{"formula": "ScGaP₂O₈", "sg": "P4̄", "case": "biaxial ε∥ = +1%, (001) plane", "xc": "GGA-PBEsol", "strain along the (001) plane normal [%]": -0.611}
{"formula": "VTiC2", "sg": "R-3m", "xc": "PET-OMat-S (machine-learned potential)", "average volume per atom [A^3/atom]": 9.6}
{"formula": "VNb₂N₃", "sg": "P6̄m2", "xc": "LDA", "enthalpy of formation [eV/atom]": -1.53}
{"formula": "HfVMo₂N₄", "sg": "Pmm2", "xc": "rSCAN", "near-Fermi-level density of states (DOS, window half-width ≈ 0.2 eV) [states/eV per atom]": 0.311}
{"formula": "ordered Si₀.₈₇₅Ge₀.₁₂₅", "sg": "P4̄3m", "case": "biaxial ε∥ = +2.4%, (001) plane", "xc": "PET-MAD-S 1.6 (machine-learned potential)", "elastic strain energy [meV/atom]": 10.47, "avg. in-plane stress (+ = tension) [GPa]": 3.307}
{"formula": "Li₂Ga", "sg": "P6̄2m", "xc": "rSCAN", "enthalpy of formation [eV/atom]": -0.24, "lab value": "Li2Ga (Cmcm): formation enthalpy = -73.8 kJ/mol (by direct reaction calorimetry)"}
{"formula": "ordered Y₃Sc₀.₅Ga₀.₅N₄", "sg": "C2/m", "case": "[010] axis strained uniaxially by -1.5%", "xc": "PET-OMat-S+D3(BJ) (machine-learned potential)", "elastic strain energy [meV/atom]": 2.685, "axial stress under uniaxial loading (tensile positive) [GPa]": -4.359}
{"formula": "ordered Ga₀.₅Al₀.₅N", "sg": "P3m1", "case": "biaxial ε∥ = -1%, (112̄0) plane", "xc": "GGA-PBEsol", "lattice parameter along the a axis [Å]": 3.128, "lattice parameter c [Å]": 5.045, "D_calc [g/cm^3]": 4.806, "average nearest-neighbor distance [Å]": 1.898, "minimum first-shell coordination distance d_min of N [Å]": 1.887, "maximum first-shell bond length around nitrogen [Å]": 1.948}
{"formula": "zinc(II) selenide", "sg": "P6₃mc", "case": "constrained to the ZnS lattice", "xc": "HSE06@PBE", "computed min. direct gap [eV]": 3.110, "lab value": "unstrained ZnSe (F-43m): band gap = 2.7 eV (bulk)"}
{"formula": "24R-ZnS", "sg": "R3m", "case": "+3% biaxial strain in the (11-20) plane", "xc": "Stillinger-Weber (force field)", "average volume per atom [A^3/atom]": 20.4, "lab value": "unstrained ZnS (10-layer polytype, P63mc): volume = 19.76 Å³/atom (diffraction)"}
{"formula": "CoNi3Ge2Si2", "sg": "Pm", "case": "+1.5% uniaxial strain along [001]", "xc": "r²SCAN", "maximum first-shell bond length around cobalt [Å]": 2.843}
{"formula": "ordered CdS₀.₅Se₀.₅", "sg": "R3m", "case": "ordered R3m structure with 12% unlike-atom pairs", "xc": "GGA-PBEsol", "remark": "doubtful: it includes the strain energy of another functional's geometry", "E − E(R3m order, 25% unlike pairs) [meV/atom]": -0.131}
{"formula": "demicheleite-(Cl) (bismuth sulfide chloride)", "sg": "Pnma", "case": "(001) in-plane biaxial strain of +3%, no out-of-plane cell relaxation", "xc": "PBE+D3(BJ)", "remark": "without LO-TO splitting", "maximum zone-center phonon frequency (no LO-TO splitting) [cm-1]": 288}
{"formula": "zinc-blende gallium(III) nitride", "sg": "F4̄3m", "case": "pressure: 4.5 GPa", "xc": "HSE06@PBE", "computed min. direct gap [eV]": 2.949, "lab value": "GaN (cubic, F-43m) at ambient pressure: band gap = 3.3 eV"}
{"formula": "ordered Hf₀.₅Zr₀.₅O₂", "sg": "P4̄m2", "case": "(001) in-plane biaxial strain of +1.5%, no out-of-plane cell relaxation", "xc": "LDA", "computed VBM–CBM gap [eV]": 3.92}
{"formula": "SnHfSiO₆", "sg": "P2", "case": "pressure: 4.5 GPa", "xc": "GGA-PBEsol", "average volume per atom [A^3/atom]": 18.7}
{"formula": "W₂MoSi₆", "sg": "C222", "case": "biaxial ε∥ = +1.5%, (100) plane", "xc": "PET-OMAD-S (machine-learned potential)", "lowest optical phonon frequency at Γ (imaginary shown as negative) [cm-1]": 137.3}
{"formula": "cubic indium(III) phosphide", "sg": "F4̄3m", "case": "[110] axis strained uniaxially by -1%", "xc": "SevenNet-0+D3(BJ) (machine-learned potential)", "elastic strain energy [meV/atom]": 0.603, "axial stress under uniaxial loading (tensile positive) [GPa]": -0.756}
{"formula": "CuZnO₂", "sg": "P3m1", "xc": "GGA-PBE", "average volume per atom [A^3/atom]": 12.1}
{"formula": "InGa₂P₃", "sg": "P3m1", "xc": "GGA-PBEsol", "directional harmonic mean hole mass ⟨1/mh*⟩⁻¹ [m₀]": 0.243}
{"formula": "YAlGa2N4", "sg": "R3m", "case": "on the lattice of YScGa2N4", "xc": "GGA-PBEsol", "average electron effective mass [m₀]": 0.29}
{"formula": "orthorhombic BTO", "case": "[100] axis strained uniaxially by +1.5%", "xc": "LDA", "average electron effective mass [m₀]": 0.80, "lab value": "unstrained BaTiO3 (phase not stated): electron mass = 10 m_e (smallest effective mass, slightly oxygen-deficient)"}
{"formula": "SiMoN₂Br₄", "sg": "Amm2", "xc": "HSE06@PBE", "computed VBM–CBM gap [eV]": 2.79}
{"formula": "rock-salt hafnium mononitride", "sg": "Fm3̄m", "case": "biaxial ε∥ = -3%, (001) plane", "xc": "r²SCAN", "computed VBM–CBM gap [eV]": 0.00, "lab value": "unstrained HfN (Fm-3m): band gap = 0 eV (a metal, no gap)"}